DFT results

With HSE06+D3(BJ), we obtain for ordered HfSe1.8Te0.2 (P3m1) (+2% (0001) biaxial strain) a calculated smallest direct gap of 1.071 eV.
With SCAN, we obtain for B2NbZr (Amm2) (remark: doubtful: it includes the strain energy of another functional's geometry) an energy of formation of -0.74 eV per atom.
With LAK, we obtain for wolframite InTaO4 (P2/c) (-2% uniaxial strain along [100]) a mean electron mass of 1.13 electron masses.
With rev-vdW-DF2, we obtain for GeO2 (P21/c) a volume of 17.5 Å³ per atom. Experimentally, GeO2 (P42/mnm) has a volume of 9.23 Å³/atom (diffraction).
Calculations on AlAuSe4Si (I-4) with LDA yield a mean electron mass of 0.16 electron masses.
Calculations on calcium oxide (CaO) (under uniaxial strain of -2.4% in the [110] direction) with PBE0 yield a calculated smallest direct gap of 6.400 eV. As measured, unstrained CaO (NaCl structure, Fm-3m) has a smallest direct gap of 6.88 eV (2 K, at X).
Calculations on Mo2WGe2 (P4/mbm) with PET-OMat-S (machine-learned potential) yield a bulk modulus of 202 GPa.
With r²SCAN, we obtain for spinel O4Ti2Zn (remark: doubtful: the cells may be in different spin or electronic states, so their differences needn't come from the stated change) a density of 4.940 g/cm³, a mean distance to the nearest neighbour of 1.981 Å, a lattice constant a of 8.460 Å and a mean distance from the Zn site to its 4 nearest neighbours of 1.955 Å.